When Mn(N$_2$H$_5$)$_2$(SO$_4$)$_2$ (space group P$\bar{1}$, triclinic) is calculated with r2SCAN+U+rVV10, the average volume per atom is 8.7 A^3/atom. Experimentally, it has a volume of 8.91 Å³/atom (120 K, diffraction). When Na$_4$Sn$_3$S$_8$ (space group C2/c, monoclinic) is calculated with HSE06 hybrid DFT, the computed band gap E$_g$ is 2.69 eV.